First-principles data

According to PBE, a neutral S vacancy (site 5 of 5) in HgZn5S5Te [P3m1] (36-atom cell) (remark: doubtful) has a net magnetic moment of the simulation cell (spin only) of 0.125 Bohr magnetons and a highest spin moment of any atom of 0.010 Bohr magnetons.
According to PBEsol, B20 nickel monosilicide has a ΔHf of -0.49 eV/atom. In the lab, NiSi (Pnma) shows a formation enthalpy of -86.3 kJ/mol.
According to PBEsol, gold replacing palladium in pyrite-type palladium diselenide (site fraction 1/8) has a substitution energy E_sub of 1.07 eV.
At the PBEsol level, indium(001) [I-43d] (9.0 Å thick film) shows a surface energy of 0.54 J m-2. In the lab, In (I4/mmm) shows a mean surface energy of 0.63 J/m² (generally measured just below the melting point).
At the revPBE+D3(BJ) level, the (0001) surface of hexagonal Rb3Sb [P63/mmc] (16.7 Å film) shows a VBM depth below vacuum of 1.96 eV. As measured, Rb3Sb (P63/mmc) has an ionisation energy of 2.2 eV (film, effective photoemission threshold of photocathode).
At the rVV10 level, yttrium replacing thorium in BaThBr6 [Pmma] (site fraction 1/4) shows a substitution energy E_sub of 1.89 eV.
At the optB88-vdW level, ruthenium on a lattice site in palladium [Fm-3m] (site fraction 1/27) shows a density of electronic states g(E) within roughly 0.4 eV on either side of the Fermi level of 1.590 states/eV per atom.
According to PBEsol, V substituting for Ti (site 2 of 3) in Ti3WAl8 [Amm2] (1 in 9) has a substitution energy E_sub of 0.80 eV.
According to r2SCAN, InAl2P2As(11-20) [P3m1] (4.0 Å thick film) has an electron affinity of 3.63 eV.
According to PBEsol, a sheet of W4TeSe7 (remark: doubtful: the cell and its end members may not have kept one structure) has a mixing energy relative to isostructural WTe2 and WSe2 sheets of 5.389 meV per atom.
According to CHGNet 0.3.0 (machine-learned potential), the (11-20) surface of CoAg [P-6m2] (8.1 Å film) has a surface energy of 0.53 J m-2.
At the PET-MAD-S 1.6 (machine-learned potential) level, neutral gallium on the aluminum site in GaAlPN [Pmm2] (32-site supercell, all Δμ = 0 relative to the elemental phases) shows a formation energy E_f of 1.08 eV.
According to MACE-MPA-0 (machine-learned potential), niobium diarsenide [C2/m] has a ΔHf of -0.55 eV/atom.
At the rev-vdW-DF2 level, ordered Hf1.5Zr0.5N [Amm2] shows a mean atomic volume of 15.5 Å³/atom.
At the LDA level, a neutral carbon vacancy (site 1 of 8) in SiC4 [R3m] (40-site supercell) shows a computed energy of the lowest unoccupied state relative to the highest occupied state of 0.000 eV.
According to LDA, titanium replacing indium in ordered In0.5GaAl0.5O3 [R3] (site fraction 1/4) has a highest spin moment of any atom of 0.749 Bohr magnetons.